compound, symmetry, method, remark, result, lab value
Li2Nb2SeS3, P3m1, hybrid DFT (HSE06), -, calculated minimum vertical gap between the valence and conduction bands 1.54 eV; calculated electronic band gap E_g with SOC included 1.08 eV, -
manganese thiogallate, "P4̄2m, No. 111", DFT (r2SCAN), -, calculated minimum vertical gap between the valence and conduction bands 1.83 eV, "MnGa2S4 (I-4): band gap = 3.47 eV (single crystal, in the basal plane, spectroscopic ellipsometry)"
Rb3TlRu2O8, P-3m1, hybrid DFT (HSE06), -, calculated minimum vertical gap between the valence and conduction bands 2.43 eV, -
Na₂LiP₃O₉·4H₂O, "P1̄, No. 2", hybrid DFT (HSE06), -, calculated minimum vertical gap between the valence and conduction bands 7.15 eV; calculated electronic band gap E_g with SOC included 7.11 eV, -
Rb₃YAc₂Te₆, "C2/m, No. 12", r2SCAN+rVV10, -, calculated minimum vertical gap between the valence and conduction bands 2.34 eV; calculated electronic band gap E_g with SOC included 1.73 eV, -
BaSnNb2O8, C2/m, hybrid DFT (HSE06), -, calculated minimum vertical gap between the valence and conduction bands 6.03 eV; calculated electronic band gap E_g with SOC included 5.81 eV; calculated minimum vertical band gap in the presence of SOC 6.03 eV, -
C₄H₆N₂O₄, "P1̄, No. 2", hybrid DFT (HSE06), -, calculated minimum vertical gap between the valence and conduction bands 4.80 eV; calculated electronic band gap E_g with SOC included 4.67 eV, -
AcAl(PO₄)₂, "C2/m, No. 12", DFT (r2SCAN), -, calculated minimum vertical gap between the valence and conduction bands 5.78 eV; calculated electronic band gap E_g with SOC included 5.79 eV, -
Cu₂RhTeO₆, "P1̄, No. 2", hybrid DFT (HSE06), -, calculated minimum vertical gap between the valence and conduction bands 1.47 eV; calculated electronic band gap E_g with SOC included 1.47 eV, -
AgScPaS₄, "Imma, No. 74", hybrid DFT (HSE06), -, calculated minimum vertical gap between the valence and conduction bands 1.53 eV, -
Y2CuO4, I4/mmm, hybrid DFT (HSE06), -, calculated minimum vertical gap between the valence and conduction bands 3.22 eV, -
CrSb₂S₄Br, "C2/m, No. 12", r2SCAN+rVV10, -, calculated minimum vertical gap between the valence and conduction bands 1.16 eV; calculated electronic band gap E_g with SOC included 1.14 eV, -
AsTe₂, "P2₁, No. 4", hybrid DFT (HSE06), -, calculated minimum vertical gap between the valence and conduction bands 0.51 eV; calculated electronic band gap E_g with SOC included 0.27 eV; calculated minimum vertical band gap in the presence of SOC 0.36 eV, -
RbCuHF6, P1, hybrid DFT (HSE06), -, calculated minimum vertical gap between the valence and conduction bands 3.09 eV, -
BaCaCdSe₃, "Cmcm, No. 63", hybrid DFT (HSE06), -, calculated minimum vertical gap between the valence and conduction bands 2.74 eV; calculated electronic band gap E_g with SOC included 2.62 eV; calculated minimum vertical band gap in the presence of SOC 2.62 eV, -
Li₆AmO₆, "R3̄m, No. 166", hybrid DFT (HSE06), -, calculated minimum vertical gap between the valence and conduction bands 2.50 eV, -
La₂ScAlO₆, "P2₁/c, No. 14", DFT (r2SCAN), -, calculated minimum vertical gap between the valence and conduction bands 4.86 eV, -
Cd₄Te₂SeS, "I4̄2m, No. 121", GW (G₀W₀@r2SCAN), -, calculated minimum vertical gap between the valence and conduction bands 1.60 eV; QP weight at the VBM 0.77; quasi-particle pole strength at the conduction band bottom 0.79; calculated electronic band gap E_g with SOC included 1.40 eV; calculated minimum vertical band gap in the presence of SOC 1.40 eV, -
C24H20Cl2O2, P-1, hybrid DFT (HSE06), -, calculated minimum vertical gap between the valence and conduction bands 3.64 eV; calculated electronic band gap E_g with SOC included 3.42 eV, -
Na₂HfSe₃, "C2/m, No. 12", hybrid DFT (HSE06), -, calculated minimum vertical gap between the valence and conduction bands 2.60 eV; calculated electronic band gap E_g with SOC included 2.27 eV; calculated minimum vertical band gap in the presence of SOC 2.55 eV, -
Na2Cr2TaSe6, C2/m, hybrid DFT (HSE06), -, calculated minimum vertical gap between the valence and conduction bands 0.85 eV, -
C₁₀H₈Br₂Fe, "P2₁, No. 4", r2SCAN+rVV10, -, calculated minimum vertical gap between the valence and conduction bands 3.13 eV, -
Ba₃Sr₃Sb₂N₂, "P6₃/mmc, No. 194", hybrid DFT (HSE06), -, calculated minimum vertical gap between the valence and conduction bands 1.34 eV; calculated electronic band gap E_g with SOC included 1.25 eV; calculated minimum vertical band gap in the presence of SOC 1.25 eV, -
Tb₂SiO₄Se, "Pbcm, No. 57", hybrid DFT (HSE06), 4f levels left out, calculated minimum vertical gap between the valence and conduction bands 3.72 eV, -
CsAgB₂Br₈, "P3̄, No. 147", r2SCAN+rVV10, -, calculated minimum vertical gap between the valence and conduction bands 3.95 eV, -
C₃₈H₃₆, "P1̄, No. 2", hybrid DFT (HSE06), -, calculated minimum vertical gap between the valence and conduction bands 1.89 eV; calculated electronic band gap E_g with SOC included 1.70 eV, -
wurtzite magnesium selenide, -, GW (G₀W₀@r2SCAN), -, calculated minimum vertical gap between the valence and conduction bands 4.62 eV; QP weight at the VBM 0.79; quasi-particle pole strength at the conduction band bottom 0.83; calculated electronic band gap E_g with SOC included 4.52 eV; calculated minimum vertical band gap in the presence of SOC 4.52 eV, "MgSe (zinc blende, F-43m): band gap = 4.05 eV (300 K)"
CsBa₂Co₂F₁₁, "I4̄m2, No. 119", hybrid DFT (HSE06), -, calculated minimum vertical gap between the valence and conduction bands 4.14 eV, -
Tb(CH₃ON)₂(HCO₂)₃, "C2, No. 5", DFT (r2SCAN), 4f levels left out, calculated minimum vertical gap between the valence and conduction bands 5.22 eV, -
LiAc3V2O9, C2, hybrid DFT (HSE06), -, calculated minimum vertical gap between the valence and conduction bands 2.45 eV; calculated electronic band gap E_g with SOC included 2.43 eV, -
C₁₁H₁₀N₂, "P1̄, No. 2", hybrid DFT (HSE06), -, calculated minimum vertical gap between the valence and conduction bands 4.37 eV; calculated electronic band gap E_g with SOC included 4.37 eV, -
BaNiMo₂O₈, "R3̄, No. 148", hybrid DFT (HSE06), -, calculated minimum vertical gap between the valence and conduction bands 4.98 eV, -